BaFCl (P4/nmm), -1.5% (100) biaxial strain, out-of-plane dimension fixed by GLLB-SC → calculated band gap 9.2 eV
PtNi3Al4 (P4/mmm), +2% biaxial strain in the (100) plane by PW91 → mean density of states in a window of roughly ±0.2 eV centred on E_F 0.417 states/eV per atom
Na₃Li₃P₂ (Pmmm) by MACE-MPA-0 (machine-learned potential) → E_f -0.4 eV per atom
Na2PdI6 (I4/mmm) by r2SCAN → crystal density 4.544 g/cc, average nearest-neighbor distance 2.968 angstrom, lattice parameter a 8.710 angstrom, lattice constant c 8.803 angstrom, avg. NN distance at the Na site (8 neighbors) 3.809 angstrom
chalcopyrite MgSiP2 (I-42d) by PBE → V/N 21 A^3/atom; vs lab value: volume 20.65 Å³/atom (diffraction)
Ru₅Ir (R32), ε_[11-20] = -3%, uniaxial by r2SCAN → mean density of states in a window of roughly ±0.2 eV centred on E_F 0.804 states/eV per atom, energy difference ΔE with respect to the unstrained lattice 21.66 meV per atom, uniaxial tensile stress (negative in compression) -17.12 GPa
NiZrTa₂O₈ (P2) by PBE+U → E_f -3.1 eV per atom
PtNi₂Cu (P-6m2) by r2SCAN → calculated band gap 0.0 eV
L10 MnGa (P4/mmm), under 9 GPa by LDA → mean density of states in a window of roughly ±0.2 eV centred on E_F 0.491 states/eV per atom, mean magnitude of the group velocity on the Fermi surface 4.985 10⁵ m/s, spin polarization near the Fermi level -27.03 %, maximum atom-resolved spin moment 2.334 Bohr magnetons
InAl₂PAs₂ (I-4m2), under 1 GPa by PBEsol (remark: without LO-TO splitting) → highest phonon wavenumber at q = 0 (without LO–TO splitting) 402 cm-1
B2 RuAl, ε_[001] = +1.2%, uniaxial by PBE → V/N 14 A^3/atom; vs lab value: unstrained RuAl (Pm-3m): volume 13.39 Å³/atom (diffraction)
CaAl₂Si₂ (P-3m1), ε_biax = +3% in the (0001) plane by PBEsol → V/N 21 A^3/atom; vs lab value: unstrained CaAl2Si2 (P-3m1): volume 21.11 Å³/atom (diffraction)
HfSe₂O₆ (P2₁/c) by PBE0+D3(BJ)-ATM → calculated band gap 6.5 eV
Cr₄ZnSiC₂ (P-6m2), ε_biax = +1.6% in the (0001) plane by r2SCAN → mean density of states in a window of roughly ±0.2 eV centred on E_F 0.604 states/eV per atom
AlSe, 2D slab, uniaxially strained by +1.5% along a shortest lattice vector, transverse dimensions unchanged by PBEsol+D3(BJ) → electron affinity χ 3.6 eV
Sr₂MgPb₂O₇ (P-42₁m) by PBEsol → E_f -1.8 eV per atom
TiSi (Cmmm) by LDA → V/N 14 A^3/atom
WMoO₆, 2D slab, uniaxial ε = +1% along the shortest lattice translation by PBEsol+U → harmonic mean of the directional hole effective masses 1.198 mₑ
TiBrCl (Fddd) by PBE → calculated band gap 0.8 eV
Pb₆SeTe₅ (P-3m1), ε_[11-20] = +2%, uniaxial by r2SCAN (remark: doubtful) → CBM effective mass 0.15 mₑ
2H-SnS₂ (P-3m1) by PBE+D3(BJ) → calculated band gap 1.2 eV; vs lab value: band gap 2.3 eV (hexagonal)
rocksalt PbSe (Fm-3m) by LDA → V/N 27 A^3/atom; vs lab value: volume 28.45 Å³/atom (120 K, diffraction)
ReTe₂ (P-3m1) by PBE → mean density of states in a window of roughly ±0.2 eV centred on E_F 0.678 states/eV per atom, mean magnitude of the group velocity on the Fermi surface 3.386 10⁵ m/s, spin polarization near the Fermi level 58.07 %, maximum atom-resolved spin moment 1.201 Bohr magnetons
HgMnTe₂ (Cm) by r2SCAN → V/N 33 A^3/atom